First-principles data

Zn2AuSbO4 in P2/m, No. 10 by RPBE => cell volume per atom 15.1 Å³/atom
ScAlP2 in P3m1, on the lattice of GaAlP2 by PBEsol => average nearest-neighbor distance 2.321 angstrom, average distance from the Sc site to its 4 nearest neighbors 2.422 angstrom
MnZnPBr in R3m by rev-vdW-DF2 => total magnetic moment per atom 1.23 μB/atom
tetragonal FeTe by rev-vdW-DF2 => total magnetic moment per atom 0.97 μB/atom
zinc-blende CdTe in F-43m, No. 216, uniaxially strained by -4.5% along [111], zero transverse strain by PBE => energy relative to the unstrained structure 14.22 meV/atom, applied uniaxial stress (σ > 0 for tension) -2.831 GPa
24R-SiC in R3m, No. 160 by LDA => cell volume per atom 10.1 Å³/atom [experiment: volume = 10.37 Å³/atom (24-layer polytype, diffraction)]
NiPtSi2 in Pmn21, No. 31 by r2SCAN => density of states within about 0.2 eV of the Fermi energy 0.271 states/eV per atom
Ti2CaPbO6 in I-42m, No. 121 by r2SCAN => calculated smallest direct gap 2.221 eV